Task: estimate the AM05 result for tetragonal Li2MgGeTe4 (I-4).
Answer: volume 31.5 Å^3/atom

Task: estimate the GGA-PBEsol result for orthorhombic TaNb2AsSb2 (Imm2).
Answer: E_f -0.29 eV per atom

Q: What does r2SCAN meta-GGA give for rhombohedral NaLiAl2O4 (R-3m) (1/1 superlattice) (remark: doubtful: two programs disagree under PBEsol)?
A: The mean κ_lat (T = 300 K) is 18.93 W m-1 K-1 and the average lattice thermal conductivity of the isotopically pure crystal at 300 K is 19.32 W m-1 K-1.

Q: What does r2SCANh give for fluorite-type strontium fluoride (initial structure: fluorite)?
A: The calculated band gap E_g is 8.59 eV.

Task: estimate the GGA-PBEsol result for MgGa2HfO6 (R3).
Answer: elastic stiffness constant C33 260.2 GPa, elastic stiffness constant C44 70.25 GPa, VRH Poisson's ratio 0.313, speed of sound (longitudinal, polycrystalline) 6.384 km s⁻¹, transverse elastic wave velocity in the polycrystal 3.328 km s⁻¹ and elastic Debye temperature θ_D 506.1 K

Q: What does HSE06 hybrid DFT give for tetragonal B2NAs (P-4m2) (uniaxial strain ∥ [001]: -0.8%)?
A: The length of lattice vector a is 2.976 angstrom, the cell length c is 4.233 angstrom, the crystal density is 4.895 g/cm³, the average nearest-neighbor distance is 1.770 angstrom, the minimum first-shell distance around N is 1.704 angstrom and the first-shell N bond distance (max.) is 1.704 angstrom.

Q: What does r2SCAN+D3(BJ) give for trigonal Pd3TeSe5 (P3m1) (at the lattice parameters of Pt3TeSe5)?
A: The softest optical mode frequency at q = 0 (negative if unstable) is 23.23 cm-1.

Q: What does SG4 give for cubic Ti3SiC (Pm-3m)?
A: The compression modulus is 175 GPa.

Task: estimate the DFT-LDA result for tetragonal Ga4SnSb2Se (I-42m).
Answer: softest optical mode frequency at q = 0 (negative if unstable) 53.51 cm-1

Q: What does optPBE-vdW give for cubic Li2PdAl (F-43m)?
A: The volume is 14.3 Å^3/atom.
Measurements on it find a volume of 13.72 Å³/atom (diffraction).

Task: estimate the HISS result for 4H-elemental silver (uniaxial strain ∥ [11-20]: -2.4%) (remark: without LO-TO splitting).
Answer: highest optical phonon frequency at Γ 152 cm-1

Q: What does BEEF-vdW give for orthorhombic LaRuC2 (Amm2)?
A: The average DOS within approximately ±0.2 eV of the Fermi level is 0.431 states/eV per atom, the Fermi velocity averaged over the Fermi surface is 3.654 10⁵ m/s, the directionally averaged bare plasma frequency is 3.492 eV and the ⟨ρλ⟩ (orientational average) is 17.34 10⁻¹⁶ Ω m².